Calculated properties

Crystal, Space group, experimental value, Theory, Result
RaNiO(O₂), P2₁/m, -, HSE, calculated minimum direct energy gap 3.42 eV; ρ 7.05 g/cc; energy above the lowest-energy combination of other phases 196 meV/atom
IrAl5As4Te2, P42/mmc, -, HSE, calculated minimum direct energy gap 0.51 eV
(SF₃)(BF₄), Cmc2₁, -, HSE06+D3, calculated minimum direct energy gap 7.82 eV; ρ 2.05 g/cc; energy above the lowest-energy combination of other phases 8 meV/atom
ZnGeN₂, Pmc2₁, "ZnGeN2 (Pna21): band gap 3.2 eV (powder, diffuse reflectance at room temperature)", HSE, calculated minimum direct energy gap 2.69 eV; calculated fundamental gap including spin–orbit effects 2.69 eV
Sr2MgF6, P-3m1, -, r²SCAN0, calculated minimum direct energy gap 11.08 eV; ρ 4.70 g/cc
Ge₃N₄, P31c, -, HSE, calculated minimum direct energy gap 3.85 eV
TlGeTe2, Pbam, -, r²SCAN+rVV10, calculated minimum direct energy gap 0.23 eV
Cs₃Hf₃Ge₃SbO₁₆, R3m, -, r²SCANh, calculated minimum direct energy gap 5.23 eV; ρ 4.65 g/cc; energy above the lowest-energy combination of other phases 6 meV/atom